Computed values

formula, space group, case, theory, remark, result, observed
CuAg₃I₄, No. 215, -, GGA-PBE, -, E_f -0.3 eV per atom, -
RhCoPt₂, No. 12, -, GGA-PBEsol, without LO-TO splitting, ω_max(Γ) 232 cm-1, -
Mn₃O₄, No. 141, "zinc at the manganese position (ZnMn) (site 1 of 2), Zn doping level: 16.7%", GGA-PBEsol, not the ground state, calculated electronic gap between occupied and empty levels 0.000 eV, -
pyrite FeSe₂, -, "(001)-oriented surface, film thickness 8.6 Å", GGA-PBE, doubtful, calculated bandgap 0.4 eV, bulk FeSe2 (Pnnm): band gap 0.9 eV
TiV₃O₈, No. 71, "(001)-oriented surface, film thickness 9.8 Å", GGA-PBEsol, -, electronic density of states near the Fermi level (within about 0.2 eV) 0.385 states/eV per atom; electron spin polarization in an energy window around E_F 99.61 %; largest atomic spin magnetic moment 1.429 Bohr magnetons, -
half-Heusler ScNiSb, -, "platinum at the nickel position (PtNi), 1-in-16 replacement", HSE, -, calculated widest gap in the density of states around E_F 0.387 eV; calculated electronic gap between occupied and empty levels 0.387 eV, undoped ScNiSb (F-43m): band gap 0.38 eV (Arrhenius fit of resistivity)
Sn2S3Se, P3m1, "Sb substituting for Sn (site 4 of 4), 1 in 12", PBE+D3(BJ), -, unit-cell parameter a 3.713 Å; unit cell dimension c 23.44 Å; average bond length at the dopant site (6 nearest neighbors) 2.644 Å; atomic volume change ΔΩ/Ω_0 -0.011 %, -
NbMoS₃Se, No. 8, -, LDA, -, electronic density of states near the Fermi level (within about 0.2 eV) 0.477 states/eV per atom, -
CsTlClI, No. 99, "(110)-oriented surface, film thickness 3.5 Å", GGA-PBE, -, electron affinity χ 2.1 eV, -
MgGeO₃ ilmenite, -, -, GGA-PBE, -, E_f -2.0 eV per atom, "MgGeO3 (phase not stated): formation enthalpy -1208.3 kJ/mol, or -2.5046 eV/atom (298 K)"
HfZr5N8, R-3m, -, HSE06@PBE, -, calculated bandgap 1.8 eV, -
LiAuO, No. 139, "lead at the lithium position (PbLi), Pb doping level: 8.33%", GGA-PBE, -, unit-cell parameter a 9.196 Å; unit cell dimension c 4.139 Å; average bond length at the dopant site (4 nearest neighbors) 2.638 Å; atomic volume change ΔΩ/Ω_0 5.252 %, -
beta-Si₃N₄, -, "(0001)-oriented surface, film thickness 5.8 Å", r²SCAN, -, valence band maximum below the vacuum level 6.3 eV, -
AlBN2, -, "(11-20) film, about 8 Å thick ({110} on the underlying cubic axes), with Sb for the outermost Al", PBEsol0, -, valence band maximum below the vacuum level 6.4 eV, -
SiGeO4, Cmmm, "Pd substituting for Ge, 1 in 4", GGA-PBE, -, unit-cell parameter a 6.144 Å; unit cell dimension b 6.219 Å; unit cell dimension c 2.830 Å; average bond length at the dopant site (6 nearest neighbors) 1.974 Å; atomic volume change ΔΩ/Ω_0 1.636 %, -
Ni₄AgCuSn₂, No. 166, "neutral vacancy on the copper sublattice (VCu), 32-atom supercell", LDA, -, electronic density of states near the Fermi level (within about 0.4 eV) 0.547 states/eV per atom, -